DFT results

| Compound | Space group | System | Method | Remark | Result | observed |
|---|---|---|---|---|---|---|
| ordered Cd2MnSe1.5Te1.5 | Pm | biaxially strained by -2.4% in the (001) plane | hybrid DFT (HSE06) | - | magnetic moment 0.8 μB per atom | - |
| GaSe | - | nanosheet, constrained to the GaS lattice | HSE06@PBE | - | ionization energy 6.1 eV | - |
| GaIn5N6 | Cm | uniaxial strain ε = +1.6% along [001] | PBE+D3(BJ) | doubtful: the gap is so narrow that the bands may be crossed or inverted | computed smallest direct gap 0.019 eV | - |
| cubic CsPbBr3 | Pm-3m | - | MS2 | - | computed smallest direct gap 1.607 eV | - |
| cubic ZrO2 | Fm-3m | at 6 GPa | GW (G₀W₀@LDA) | - | computed smallest direct gap 5.464 eV | ZrO2 (monoclinic, P21/c) at ambient pressure: smallest direct gap = 5.3 eV (electron energy loss spectroscopy) |
| MnGe4Se2Te3 | I4mm | uniaxial strain ε = +1% along [001] | DFT (PBE) | - | uniaxial stress, positive in tension 0.673 GPa | - |
| Cd2HfSnO6 | I4/m | - | MACE-MPA-0 (machine-learned potential) | - | lowest optical phonon at the zone centre (negative if imaginary) -189.3 cm⁻¹ | - |
| Y2O3 | P6/mmm | P321 before optimization | DFT (PBEsol) | - | energy relative to the P-3m1 structure 174.3 meV/atom | - |
| YLuO3 | P3m1 | uniaxial strain ε = +1% along [11-20] | AM05 | - | energy relative to the unstrained cell 0.205 meV/atom; uniaxial stress, positive in tension 0.674 GPa | - |
| rutile-type SiO2 | - | +6.75% [001]/[110] shear strain | DFT (LDA) | - | hole mass (harmonic mean over directions) 1.231 m_e; energy relative to the unstrained cell 27.43 meV/atom; shear stress 16.75 GPa | - |
| Ga5BAs6 | P3m1 | - | hybrid DFT (HSE06) | - | computed smallest direct gap 0.668 eV | - |
| In3Te4 | Fd-3m | - | DFT (r2SCAN) | without LO-TO splitting | highest zone-center phonon 146 cm⁻¹ | - |